MoO5V in P4/n, tetragonal, (001) biaxial strain, ε = -1.2% / LDA / N(E) within ~0.4 eV of E_F 0.282 states/eV per atom / spin polarization near the Fermi level 10.98 % / maximum site-projected spin moment 0.229 μB; vs lab value: unstrained MoO5V (P4/n): ordered moment 0.41 μB (for V, 2 K, neutron powder diffraction)
AuHg in P6_3/mmc, hexagonal / PBE / N(E) within ~0.2 eV of E_F 0.240 states/eV per atom / ⟨v_F⟩ 11.50 10⁵ m/s / polycrystalline shear modulus in the Voigt-Reuss-Hill approximation 10.39 GPa / VRH Young's modulus 29.52 GPa / C11 63.43 GPa / C12 59.05 GPa
La2O7Si2 in Cmc2_1, orthorhombic / SevenNet-l3i5 (machine-learned potential) / lowest q = 0 optical phonon frequency ν_opt (minus sign if imaginary) -130.9 cm-1
AsBaNi2P in I4mm, tetragonal, (001) biaxial strain, ε = +1% / PBE (remark: doubtful: the k-mesh, or the interpolation on it, may be too coarse) / N(E) within ~0.2 eV of E_F 0.737 states/eV per atom
ordered HgS0.5Se0.5 in P3m1, trigonal, (0001) biaxial strain, ε = -2.4% / PET-OMat-S (machine-learned potential) / volume 28 Å3/atom
BaSrNbZrO6 in Pmmm / r2SCAN / volume 14 Å3/atom
Sr2In2AlPb in P3m1, +1.2% uniaxial strain along [1-100] / PBE / length of lattice vector a 5.024 Å / ρ_calc 5.744 g/cc / avg. NN distance r_NN 3.111 Å / shortest Pb–neighbor distance in the first coordination shell 3.066 Å / largest Pb–ligand distance in the first coordination shell 3.420 Å / mean lateral strain ε_lat -0.589 %
AgO in P4_2/mmc, tetragonal, (001) biaxial strain, ε = -1.6% / r2SCAN / N(E) within ~0.2 eV of E_F 0.461 states/eV per atom / ⟨v_F⟩ 3.435 10⁵ m/s / elastic strain energy 2.818 meV per atom / average in-plane stress (tensile positive) -1.688 GPa
Hf2NbO8W in Cm, monoclinic / PET-OMat-S (machine-learned potential) (remark: doubtful: it relaxed to a cell whose proportions differ from the given one's by over 8%) / compression modulus 182 GPa
Hf2O8TiV in Cm, monoclinic, (100) biaxial strain, ε = -1% / r2SCAN / length of lattice vector a 12.58 Å / lattice parameter b 3.828 Å / lattice constant c 6.656 Å / ρ_calc 6.261 g/cc / avg. NN distance r_NN 1.883 Å / shortest V–neighbor distance in the first coordination shell 1.756 Å
AlGaIn2Se6 in R3, rhombohedral, +3% uniaxial strain parallel to [0001] / r2SCAN (remark: doubtful) / N(E) within ~0.2 eV of E_F 0.008 states/eV per atom
S10Ta3V in P4mm, tetragonal, at a pressure of 4 GPa / SevenNet-0 (machine-learned potential) / volume 31 Å3/atom